tetragonal CsO2, biaxial ε∥ = -2.4%, (001) plane / GGA-PBEsol (remark: without LO-TO splitting) / maximum zone-center phonon frequency (no LO-TO splitting) 1188 cm-1 [experiment: unstrained CsO2 (I4/mmm): highest zone-centre phonon 1134 cm⁻¹ (powder, 295 K, Raman)]